Calculated properties

crystal & symmetry & system & method & remark & cell volume per atom [Å³ per atom] & measured \\
\hline
TiGe & P2₁3, no. 198 & - & HSE06 & - & 16 & - \\
YZn₂Al₂ & Fmmm, no. 69 & - & PBEsol & - & 18 & - \\
Nb2Ni4Al3Ge3 & I4/mmm & - & r²SCAN+rVV10 & - & 13 & - \\
In₂GeSTe₂ & Fmm2, no. 42 & - & PET-OMAD-S (machine-learned potential) & - & 26 & - \\
SrMg₂Bi₂ & P3̄m1, no. 164 & - & LDA & - & 30 & - \\
AlBP₂ & P3m1, no. 156 & ε_[11̄00] = +1.5%, uniaxial & r2SCAN & - & 16 & - \\
TaOsRh₂ & C2/m, no. 12 & - & optPBE-vdW & - & 15 & - \\
B1 ZrC & - & +1.5% (110) biaxial strain & r2SCAN & - & 13 & unstrained ZrC (Fm-3m): volume 12.98 Å³/atom (298 K, diffraction) \\
Ru₂IrNi₂Al₅ & P4mm, no. 99 & - & r2SCAN & - & 13 & - \\
ordered SnSe₁.₅S₀.₅ & C2, no. 5 & - & r²SCAN+rVV10 & doubtful: it relaxed to a cell whose proportions differ from the given one's by over 8% & 30 & - \\
MgCd2HgSe4 & I-42m & +1.2% biaxial strain in the (001) plane & OFR2 & - & 28 & - \\
Ti₃Te₅Se & P31m, no. 157 & - & r²SCAN+D3(BJ) & - & 26 & - \\
InAl₃As₂Sb₂ & R3m, no. 160 & - & PET-MAD-S 1.6 (machine-learned potential) & - & 28 & - \\
W₃Ir₅ & Amm2, no. 38 & - & optB86b-vdW & - & 15 & - \\
Pb₅C₄Ge & I4̄, no. 82 & - & r2SCAN & - & 21 & - \\
HfAu₅Al & P4/mmm, no. 123 & - & PBEsol & - & 18 & - \\